tetragonal MnNi6In in #123 (lattice fixed to that of MnPd6In) was studied in PBEsol, where its magnetization M equals 0.76 μB per atom.
Within MACE-MPA-0 (machine-learned potential), orthorhombic NbSe in #63 is found to have a Voigt–Reuss–Hill shear modulus of 84.96 GPa, a Young's modulus (Voigt–Reuss–Hill average) of 217.5 GPa, an elastic modulus C11 of 240.2 GPa, an elastic modulus C12 of 103.4 GPa, an elastic modulus C13 of 134.7 GPa and an elastic modulus C33 of 271.6 GPa.
Within PET-OMat-S (machine-learned potential), WCuRu3 in Cm is found to have a K_0 of 256 GPa.
Within HSE06, hexagonal K2ScInO4 in #187 (+1% isotropic strain within the (0001) plane) is found to have a computed minimum direct band gap of 3.888 eV, a strain-induced change in total energy of 2.113 meV per atom and a direction-averaged in-plane stress σ_ip (positive for tension) of 2.620 GPa.
monoclinic Ba3Ta2CrO9 in #12 was studied in PBE+U, where its maximum site-projected spin moment equals 3.680 μ_B.
hexagonal Zr2FeZn3 in #194 was studied in PBEsol, where its density equals 7.815 g cm⁻³, its mean nearest-neighbour distance equals 2.653 Å, its length of lattice vector a equals 5.041 Å, its unit-cell edge length c equals 8.389 Å and its avg. NN distance at the Zn site (12 neighbors) equals 2.759 Å.
Within r²SCAN+SOC, monoclinic CaLaY2Te4 in #10 (ε_[001] = +0.8%, uniaxial) is found to have a near-Fermi-level density of states (DOS, window half-width ≈ 0.2 eV) of 0.528 states/eV per atom.
tetragonal ZrTiPt2Si2 in #115 was studied in N12 (remark: without LO-TO splitting), where its top zone-centre optical mode equals 351 cm⁻¹.
orthorhombic Y2AgGe6 in #38 was studied in SevenNet-l3i5 (machine-learned potential), where its E_f equals -0.34 eV/atom.
cubic Pb6SiO8 in #216 was studied in SevenNet-0 (machine-learned potential) (remark: without LO-TO splitting), where its top zone-centre optical mode equals 764 cm⁻¹.
orthorhombic Li2MgCl4 in #65 was studied in PET-OMat-S (machine-learned potential), where its lowest optical phonon frequency at Γ (imaginary shown as negative) equals 92.19 cm⁻¹.
Within BLYP, rhombohedral Mg4HgSe5 in #166 is found to have a reciprocal of the direction-averaged inverse hole effective mass of 0.524 m₀.
Within HSE06, trigonal InGaP2 in #156 (+3% (0001) biaxial strain, out-of-plane dimension fixed) is found to have a mean nearest-neighbour distance of 2.468 Å, a shortest bond length from Ga to its first coordination sphere of 2.392 Å and a longest center-to-vertex distance in the Ga coordination polyhedron of 2.491 Å.
NiAs-type BaO in P63/mmc was studied in PBEsol (remark: doubtful: two programs disagree under PBEsol), where its reciprocal of the direction-averaged inverse hole effective mass equals 0.768 m₀.
monoclinic HgN3 in #14 (2 GPa) was studied in HSE06+D3 (remark: doubtful: two programs disagree under rev-vdW-DF2), where its b equals 12.38 Å, its shortest bond length from Hg to its first coordination sphere equals 2.174 Å and its longest center-to-vertex distance in the Hg coordination polyhedron equals 2.174 Å. As measured, HgN3 (P21/c) has b = 12.591 Å (diffraction, on the paper's own axes).
Within HSE06, Cr3Sn in Pm-3n is found to have an E_f of 1.13 eV/atom.